{"compound": "Li2NpN2", "space_group": "P-3m1", "method": "DFT (r2SCAN)", "shear modulus [GPa]": 77.7, "elastic modulus (E) [GPa]": 192, "Poisson's ratio (μ)": 0.24, "D_calc [g/cm³]": 7.93, "hydrostatic bulk modulus [GPa]": 121, "universal elastic anisotropy index": 0.45}
{"compound": "NiIrAsO6", "space_group": "P-31c", "method": "r²SCAN+U", "shear modulus [GPa]": 83.0, "elastic modulus (E) [GPa]": 213, "Poisson's ratio (μ)": 0.28, "D_calc [g/cm³]": 7.59, "hydrostatic bulk modulus [GPa]": 153, "universal elastic anisotropy index": 0.40}
{"compound": "Ti6Al2O", "space_group": "P-3m1", "method": "DFT (r2SCAN)", "shear modulus [GPa]": 42.7, "elastic modulus (E) [GPa]": 116, "Poisson's ratio (μ)": 0.36, "D_calc [g/cm³]": 4.39, "hydrostatic bulk modulus [GPa]": 140, "universal elastic anisotropy index": 8.9}
{"compound": "Sc5HfAl4", "space_group": "#123", "method": "DFT (r2SCAN)", "shear modulus [GPa]": 41.2, "elastic modulus (E) [GPa]": 106, "Poisson's ratio (μ)": 0.28, "D_calc [g/cm³]": 4.24, "hydrostatic bulk modulus [GPa]": 81.6, "universal elastic anisotropy index": 10}
{"compound": "BaPtSb", "space_group": "I41md", "method": "r²SCAN+rVV10", "shear modulus [GPa]": 29.3, "elastic modulus (E) [GPa]": 77.3, "Poisson's ratio (μ)": 0.32, "D_calc [g/cm³]": 8.77, "hydrostatic bulk modulus [GPa]": 69.8, "universal elastic anisotropy index": 0.10}
{"compound": "CdGaON", "space_group": "#29", "method": "DFT (r2SCAN)", "shear modulus [GPa]": 53.2, "elastic modulus (E) [GPa]": 143, "Poisson's ratio (μ)": 0.34, "D_calc [g/cm³]": 6.56, "hydrostatic bulk modulus [GPa]": 148, "universal elastic anisotropy index": 0.18}
{"compound": "Na2Zn2TeO6", "space_group": "C2/m", "method": "DFT (r2SCAN)", "shear modulus [GPa]": 46.8, "elastic modulus (E) [GPa]": 120, "Poisson's ratio (μ)": 0.28, "D_calc [g/cm³]": 5.03, "hydrostatic bulk modulus [GPa]": 81.4, "universal elastic anisotropy index": 1.1}
{"compound": "MgPt4Zn3", "space_group": "#139", "method": "DFT (r2SCAN)", "shear modulus [GPa]": 71.0, "elastic modulus (E) [GPa]": 188, "Poisson's ratio (μ)": 0.33, "D_calc [g/cm³]": 14.4, "hydrostatic bulk modulus [GPa]": 179, "universal elastic anisotropy index": 0.76}
{"compound": "Cs3Ag2I7", "space_group": "#139", "method": "r²SCAN+rVV10", "shear modulus [GPa]": 5.0, "elastic modulus (E) [GPa]": 13.7, "Poisson's ratio (μ)": 0.38, "D_calc [g/cm³]": 5.00, "hydrostatic bulk modulus [GPa]": 19.6, "universal elastic anisotropy index": 6.4}
{"compound": "YPS4", "space_group": "#142", "method": "DFT (r2SCAN)", "shear modulus [GPa]": 24.9, "elastic modulus (E) [GPa]": 62.9, "Poisson's ratio (μ)": 0.26, "D_calc [g/cm³]": 2.99, "hydrostatic bulk modulus [GPa]": 44.1, "universal elastic anisotropy index": 0.24}
{"compound": "La3SbI3", "space_group": "#214", "method": "r²SCAN+rVV10", "shear modulus [GPa]": 14.9, "elastic modulus (E) [GPa]": 38.9, "Poisson's ratio (μ)": 0.30, "D_calc [g/cm³]": 5.76, "hydrostatic bulk modulus [GPa]": 32.4, "universal elastic anisotropy index": 3.8}
{"compound": "ScIr4Al3", "space_group": "#123", "method": "DFT (r2SCAN)", "shear modulus [GPa]": 109, "elastic modulus (E) [GPa]": 283, "Poisson's ratio (μ)": 0.29, "D_calc [g/cm³]": 13.1, "hydrostatic bulk modulus [GPa]": 229, "universal elastic anisotropy index": 0.41}
{"compound": "LaCoCuSi2", "space_group": "#119", "method": "DFT (r2SCAN)", "shear modulus [GPa]": 80.3, "elastic modulus (E) [GPa]": 195, "Poisson's ratio (μ)": 0.22, "D_calc [g/cm³]": 6.28, "hydrostatic bulk modulus [GPa]": 114, "universal elastic anisotropy index": 0.33}
{"compound": "CaSF", "space_group": "#139", "method": "DFT (r2SCAN)", "shear modulus [GPa]": 20.4, "elastic modulus (E) [GPa]": 55.4, "Poisson's ratio (μ)": 0.36, "D_calc [g/cm³]": 2.85, "hydrostatic bulk modulus [GPa]": 66.2, "universal elastic anisotropy index": 8.7}
{"compound": "RuRh3Zn2", "space_group": "#123", "method": "DFT (r2SCAN)", "shear modulus [GPa]": 101, "elastic modulus (E) [GPa]": 263, "Poisson's ratio (μ)": 0.31, "D_calc [g/cm³]": 11.1, "hydrostatic bulk modulus [GPa]": 222, "universal elastic anisotropy index": 1.8}
{"compound": "YAgIn2", "space_group": "#139", "method": "DFT (r2SCAN)", "shear modulus [GPa]": 36.1, "elastic modulus (E) [GPa]": 92.2, "Poisson's ratio (μ)": 0.28, "D_calc [g/cm³]": 7.70, "hydrostatic bulk modulus [GPa]": 68.6, "universal elastic anisotropy index": 0.52}
{"compound": "K2Zn2Be2Si3O11", "space_group": "Imma", "method": "DFT (r2SCAN)", "shear modulus [GPa]": 49.6, "elastic modulus (E) [GPa]": 129, "Poisson's ratio (μ)": 0.30, "D_calc [g/cm³]": 3.32, "hydrostatic bulk modulus [GPa]": 106, "universal elastic anisotropy index": 0.26}
{"compound": "ZnSc2F8", "space_group": "C2/m", "method": "DFT (r2SCAN)", "shear modulus [GPa]": 40.7, "elastic modulus (E) [GPa]": 106, "Poisson's ratio (μ)": 0.30, "D_calc [g/cm³]": 3.83, "hydrostatic bulk modulus [GPa]": 75.0, "universal elastic anisotropy index": 2.8}
{"compound": "Y4Bi2Sb", "space_group": "#122", "method": "r²SCAN+rVV10", "shear modulus [GPa]": 32.7, "elastic modulus (E) [GPa]": 84.0, "Poisson's ratio (μ)": 0.29, "D_calc [g/cm³]": 7.38, "hydrostatic bulk modulus [GPa]": 65.2, "universal elastic anisotropy index": 0.29}
{"compound": "MnSc3Se6", "space_group": "#146", "method": "DFT (r2SCAN)", "shear modulus [GPa]": 11.5, "elastic modulus (E) [GPa]": 32.7, "Poisson's ratio (μ)": 0.42, "D_calc [g/cm³]": 4.68, "hydrostatic bulk modulus [GPa]": 67.0, "universal elastic anisotropy index": 13}
{"compound": "NaSr2CrF8", "space_group": "#14", "method": "r²SCAN+U", "shear modulus [GPa]": 27.1, "elastic modulus (E) [GPa]": 69.7, "Poisson's ratio (μ)": 0.29, "D_calc [g/cm³]": 4.03, "hydrostatic bulk modulus [GPa]": 51.7, "universal elastic anisotropy index": 1.1}
{"compound": "W4Cr9", "space_group": "#166", "method": "DFT (r2SCAN)", "shear modulus [GPa]": 105, "elastic modulus (E) [GPa]": 278, "Poisson's ratio (μ)": 0.32, "D_calc [g/cm³]": 11.8, "hydrostatic bulk modulus [GPa]": 265, "universal elastic anisotropy index": 0.25}
{"compound": "SnSe2", "space_group": "I-42d", "lab value": "SnSe2 (trigonal, P-3m1): density = 6.01 g/cm³", "method": "r²SCAN+rVV10", "shear modulus [GPa]": 11.2, "elastic modulus (E) [GPa]": 28.2, "Poisson's ratio (μ)": 0.26, "D_calc [g/cm³]": 5.03, "hydrostatic bulk modulus [GPa]": 16.8, "universal elastic anisotropy index": 3.2}
{"compound": "LiFePO4", "space_group": "Cmcm", "lab value": "LiFePO4 (olivine, Pnma): density = 3.6 g/cm³ (theoretical (X-ray) density), bulk modulus = 99 GPa (powder, 300 K, equation of state from X-ray diffraction)", "method": "r²SCAN+U", "shear modulus [GPa]": 56.1, "elastic modulus (E) [GPa]": 145, "Poisson's ratio (μ)": 0.29, "D_calc [g/cm³]": 3.70, "hydrostatic bulk modulus [GPa]": 117, "universal elastic anisotropy index": 0.18}
{"compound": "Ta4Ir5Zn", "space_group": "#123", "method": "DFT (r2SCAN)", "shear modulus [GPa]": 102, "elastic modulus (E) [GPa]": 272, "Poisson's ratio (μ)": 0.33, "D_calc [g/cm³]": 18.9, "hydrostatic bulk modulus [GPa]": 272, "universal elastic anisotropy index": 0.33}
{"compound": "In3Te2", "space_group": "R-3m", "method": "r²SCAN+rVV10", "shear modulus [GPa]": 20.5, "elastic modulus (E) [GPa]": 52.0, "Poisson's ratio (μ)": 0.27, "D_calc [g/cm³]": 6.61, "hydrostatic bulk modulus [GPa]": 37.2, "universal elastic anisotropy index": 1.4}
{"compound": "Y3CSb", "space_group": "#127", "method": "DFT (r2SCAN)", "shear modulus [GPa]": 53.1, "elastic modulus (E) [GPa]": 132, "Poisson's ratio (μ)": 0.24, "D_calc [g/cm³]": 5.75, "hydrostatic bulk modulus [GPa]": 85.4, "universal elastic anisotropy index": 0.01}
{"compound": "SrZn2P2", "space_group": "P-3m1", "method": "DFT (r2SCAN)", "shear modulus [GPa]": 47.0, "elastic modulus (E) [GPa]": 115, "Poisson's ratio (μ)": 0.23, "D_calc [g/cm³]": 4.55, "hydrostatic bulk modulus [GPa]": 70.1, "universal elastic anisotropy index": 0.29}
{"compound": "YAsTe", "space_group": "#62", "method": "r²SCAN+rVV10", "shear modulus [GPa]": 41.5, "elastic modulus (E) [GPa]": 103, "Poisson's ratio (μ)": 0.24, "D_calc [g/cm³]": 6.39, "hydrostatic bulk modulus [GPa]": 63.9, "universal elastic anisotropy index": 0.43}
{"compound": "HfTi2MnCo8", "space_group": "#160", "method": "DFT (r2SCAN)", "shear modulus [GPa]": 69.5, "elastic modulus (E) [GPa]": 185, "Poisson's ratio (μ)": 0.33, "D_calc [g/cm³]": 8.76, "hydrostatic bulk modulus [GPa]": 178, "universal elastic anisotropy index": 1.3}
{"compound": "LaMnRuC2", "space_group": "I-4m2", "method": "DFT (r2SCAN)", "shear modulus [GPa]": 62.8, "elastic modulus (E) [GPa]": 165, "Poisson's ratio (μ)": 0.31, "D_calc [g/cm³]": 7.59, "hydrostatic bulk modulus [GPa]": 146, "universal elastic anisotropy index": 1.5}
{"compound": "PdSn4", "space_group": "Ccce", "lab value": "bulk modulus = 89 GPa (powder)", "method": "DFT (r2SCAN)", "shear modulus [GPa]": 26.2, "elastic modulus (E) [GPa]": 69.1, "Poisson's ratio (μ)": 0.32, "D_calc [g/cm³]": 8.00, "hydrostatic bulk modulus [GPa]": 64.2, "universal elastic anisotropy index": 0.24}